1. Ga3 In2 N3 Sb2 (#160): HSE06 computed E_gap 0.00 eV
2. K2PtF4Cl2 (I4/mmm): DD-RSH-CAM computed E_gap 6.02 eV
3. Zr2CuZn (P4/mmm): HSE06 computed E_gap 0.00 eV
4. Al1 Cu1 Ni2 (#225): LDA (remark: doubtful: it includes the strain energy of another functional's geometry) enthalpy of formation -0.40 eV/atom [experiment: Al1 Cu1 Ni2 (alloy, Pm-3m): formation enthalpy = -155.6 kJ/mol (high-temperature direct reaction calorimetry)]
5. Mo1 Pd3 (#139): EAM (force field) Hill shear modulus 31.46 GPa, VRH Young's modulus 88.14 GPa, single-crystal elastic constant C11 165.5 GPa, single-crystal elastic constant C12 138.1 GPa, single-crystal elastic constant C13 139.2 GPa, single-crystal elastic constant C33 167.7 GPa
6. L12 TaAl3: HSE06 mean atomic volume 15.7 Å³ per atom [experiment: TaAl3 (I4/mmm): volume = 15.75 Å³/atom (293 K, diffraction)]
7. Hg2 I2 Sb1 (#2): PET-OMat-S+D3(BJ) (machine-learned potential) Hill shear modulus 7.23 GPa, VRH Young's modulus 18.85 GPa, Poisson's ratio ν_H in the Hill approximation 0.303
8. Al4 Cu2 Fe1 (#139): HSE03 near-Fermi-level density of states (DOS, window half-width ≈ 0.2 eV) 0.387 states/eV per atom
9. Cd6Se2TeS3 (P1): Stillinger-Weber (force field) bulk modulus B_0 55 GPa
10. ordered Mg0.5Cd0.25Zn0.25Se (#38): HLE16 electron effective mass m* 0.24 mₑ
11. ordered Ba0.5Ca0.5WS4 (#82): PBEsol (remark: doubtful) orientationally averaged electronic relative permittivity ε_r,∞ 6.804, long-wavelength index of refraction (isotropic average) 2.608
12. ordered Cd0.25Hg0.75Te (#38): revPBE0 computed E_gap 0.86 eV
13. Br4 Pb1 Sr1 (#123): r2SCAN+rVV10 electron effective mass m* 0.37 mₑ
14. SrAuZn3 (Fmm2): HSE06 computed E_gap 0.00 eV
15. Cu1 Pd1 Ti1 Y1 (#216): SevenNet-0 (machine-learned potential) (remark: doubtful: the cell is unstable against strain in DFT) bulk modulus B_0 94 GPa
16. Cu2 S3 Te1 V1 (#8), +1.5% biaxial strain in the (001) plane: vdW-DF-cx mean atomic volume 21.9 Å³ per atom
17. Ga1 Hf1 Mg1 Zn1 (#47): PBEsol enthalpy of formation -0.29 eV/atom
18. Fe7 Mn1 (#229): HSE06 bulk modulus B_0 146 GPa
19. TiMo5CuAg (Pmm2): HSE03 computed E_gap 0.00 eV
20. Cd1 Mg4 O6 Zn1 (#6): SevenNet-l3i5 (machine-learned potential) enthalpy of formation -2.09 eV/atom
21. Ge1 O6 Te1 Zn1 (#149): DD-RSH-CAM computed smallest direct gap 5.770 eV
22. Be1 Cd2 Te4 Zn1 (#160), +3% biaxial strain in the (0001) plane: PET-OMAD-S (machine-learned potential) frequency of the lowest Γ-point optical mode (negative values denote imaginary frequencies) 28.00 cm⁻¹
23. Cr2InB2 (Cmmm), +4.5% uniaxial strain along [010], other dimensions held: r2SCAN (remark: without LO-TO splitting) ω_max(Γ) 890 cm⁻¹
24. Cl3 Cs2 I1 Mg1 (#71): PET-OMAD-S (machine-learned potential) mean atomic volume 34.9 Å³ per atom